{"formula": "Lu₅C", "sg": "R-3m, #166", "xc": "PET-OMAD-S (machine-learned potential)", "lowest optical-branch frequency at the BZ center (negative for an imaginary mode) [cm-1]": 25.80}
{"formula": "LaCu₂GaGe", "sg": "I4mm, #107", "xc": "WC", "calculated electronic band gap [eV]": 0.00}
{"formula": "Y₂Ag₂Ga", "sg": "Cmmm, #65", "xc": "TM", "DOS near EF (about ±0.2 eV) [states/eV per atom]": 0.710}
{"formula": "WNi3", "sg": "P63/mmc", "xc": "r2SCAN", "mass density [g/cm³]": 12.85, "⟨dNN⟩ [Å]": 2.510, "lattice constant a [Å]": 5.036, "length of lattice vector c [Å]": 4.234, "min. NN distance for W [Å]": 2.518}
{"formula": "Rb2LiBi", "sg": "Cmcm", "case": "-1% biaxial strain in the (001) plane", "xc": "PBEsol", "elastic strain energy [meV atom⁻¹]": 0.624, "average in-plane normal stress (+ tensile, − compressive) [GPa]": -0.253}
{"formula": "ordered GaP₀.₅Sb₀.₅", "sg": "Pmn2₁, #31", "xc": "vdW-DF3-opt2", "volume per atom [A^3/atom]": 24.5}
{"formula": "Sr₂ScNbO₆", "sg": "C2/m, #12", "xc": "AM05", "remark": "doubtful", "harmonic mean of the directional hole effective masses [m_e]": 2.140}
{"formula": "ordered CuIn₀.₅Ga₀.₅SeS", "sg": "Fmm2, #42", "case": "-1.5% uniaxial strain along [010]", "xc": "B1WC", "calculated lowest direct bandgap [eV]": 1.050, "measured": "CuIn0.5Ga0.5SeS (alloy, I-42d): band gap = 1.56 eV (nanostructure, 295 K, optical absorption)"}